DFT results

PtS$_{2}$Se$_{6}$W$_{3}$ in P3m1, +4.5% shear, axes [1$\bar{1}$00] and [0001]
functional: PBE+D3(BJ)
computed band gap: 0.00 eV

Hg2AsBr in R-3m
functional: r2SCAN meta-GGA
density of states within about 0.2 eV of the Fermi level: 0.309 states/eV per atom
mean Fermi velocity: 6.730 10⁵ m/s

α-Zn3P2 in P42/nmc, +1.6% biaxial strain in the (001) plane, other dimensions held
functional: PET-OMAD-S (machine-learned potential)
energy relative to the unstrained cell: 4.605 meV/atom
mean in-plane stress, positive in tension: 2.488 GPa

Ba$_{2}$O$_{7}$Ta$_{2}$ in Fd$\bar{3}$m
functional: PET-MAD-S 1.6 (machine-learned potential)
volume: 14.8 Å³ per atom

HfMo$_{2}$Ta in P4/mmm
functional: r2SCAN meta-GGA
formation energy: -0.07 eV per atom

F$_{6}$LaLu in P2/m
functional: DFT (PBEsol)
remark: without LO-TO splitting
highest zone-center phonon frequency: 449 cm⁻¹

NiRuSi$_{2}$ in P2$_{1}$
functional: PET-OMat-S (machine-learned potential)
remark: without LO-TO splitting
highest zone-center phonon frequency: 431 cm⁻¹

C$_{3}$GeSi$_{4}$ in Amm2, under uniaxial strain of +1.6% in the [010] direction
functional: AM05
density of states within about 0.2 eV of the Fermi level: 0.102 states/eV per atom

F$_{3}$O$_{4}$PSn$_{3}$ in R3, under uniaxial strain of +0.8% in the [1$\bar{1}$00] direction
functional: DFT (PBE)
remark: doubtful
mean electron effective mass: 0.85 electron masses

trigonal GeSb$_{2}$Te$_{4}$, +3.6% shear, axes [11$\bar{2}$0] and [1$\bar{1}$00]
functional: DFT (PBE)
remark: doubtful
density of states within about 0.2 eV of the Fermi level: 0.344 states/eV per atom

Bi$_{2}$GeTe$_{4}$, freestanding sheet, in-plane strain: +2%, biaxial
functional: DFT (PBE)
energy relative to the unstrained cell: 5.096 meV/atom
mean in-plane stress, positive in tension: 1.838 N/m

Co$_{3}$FeNb$_{2}$ in P6$_{3}$/mmc
functional: SCAN
remark: doubtful: it includes the strain energy of another functional's geometry
formation energy: -0.11 eV per atom

Mo$_{2}$Se$_{3}$Te in P3m1
functional: PBE0@PBE
computed band gap: 1.65 eV
measured: Mo2Se3Te (alloy, P63/mmc): optical gap = 1.42 eV (1 layer, photoluminescence peak)

B$_{6}$Y in Pm$\bar{3}$m
functional: DFT-LDA
density of states within about 0.2 eV of the Fermi level: 0.121 states/eV per atom

tolbachite (Cl$_{2}$Cu) in C2/m
functional: PBE+D3(BJ)
shortest distance from Cu to another atom: 2.284 Å

Cu$_{3}$GaN in Pm$\bar{3}$m
functional: AM05
volume: 12.1 Å³ per atom

Ge$_{2}$O$_{6}$TiZr in R3m
functional: MACE-MPA-0 (machine-learned potential)
bulk modulus: 92 GPa

Ge$_{3}$N$_{8}$PbSi$_{2}$ in Pm, under uniaxial strain of -1.2% in the [010] direction
functional: DFT (PBE)
computed band gap: 1.13 eV

MgTlH3 in Pm-3m
functional: TASK
mean electron effective mass: 0.26 electron masses

Al$_{10}$Co$_{3}$PtRh in Pm, (001) plane strained biaxially by +2.25%
functional: PET-OMAD-S (machine-learned potential)
volume: 16.0 Å³ per atom

C$_{4}$GeSi$_{5}$ in I$\bar{4}$m2, under uniaxial strain of +0.5% in the [001] direction
functional: MACE-MPA-0 (machine-learned potential)
volume: 12.2 Å³ per atom

C$_{4}$GeSi$_{3}$ in Cm, (001) plane strained biaxially by -2%
functional: DFT (PBE)
longest distance from C to its first shell of neighbours: 1.893 Å
strain normal to the (001) plane: 0.771 %

B$_{4}$Mo in Immm
functional: PET-OMat-S (machine-learned potential)
bulk modulus: 248 GPa

Sn4S2TeSe in Pm, at 1.5 GPa
functional: DFT (PBEsol)
lattice constant a: 4.421 Å
lattice constant b: 4.095 Å
lattice constant c: 11.24 Å
density: 6.085 g/cm³
mean distance to the nearest neighbour: 2.678 Å
shortest distance from Se to its first shell of neighbours: 2.774 Å

AlS, freestanding sheet
functional: DFT (PBEsol)
electron affinity: 3.59 eV

KBiRu2O6 in Imm2
functional: DFT (PBEsol)
net magnetic moment: 0.28 μB per atom

Ge$_{2}$O$_{7}$ScV in Cmme
functional: PBE+U
formation energy: -2.58 eV per atom

Bi2Sb2Se3STe2 in Pm, +0.75% shear strain between [100] and [010]
functional: PBE+D3(BJ)
mean distance to the nearest neighbour: 2.847 Å
shortest distance from Se to its first shell of neighbours: 2.810 Å
longest distance from Se to its first shell of neighbours: 2.886 Å

Ba$_{2}$NbSbTe$_{6}$ in P$\bar{3}$m1
functional: DFT (PBEsol)
formation energy: -0.68 eV per atom

HfS$_{4}$Zr in P$\bar{3}$m1, at the lattice parameters of HfTiS$_{4}$
functional: PBE+D3(BJ)
lowest optical phonon at the zone centre (negative if imaginary): 38.22 cm⁻¹

Al$_{2}$TaTi in Pmmm
functional: r2SCAN meta-GGA
formation energy: -0.38 eV per atom

Cd$_{3}$Pb$_{2}$Se$_{6}$Zn in P4/mmm, at 0.5 GPa
functional: r2SCAN meta-GGA
lattice constant a: 4.153 Å
lattice constant c: 17.00 Å
density: 7.311 g/cm³
mean distance to the nearest neighbour: 2.763 Å
shortest distance from Pb to its first shell of neighbours: 2.937 Å
longest distance from Pb to its first shell of neighbours: 3.007 Å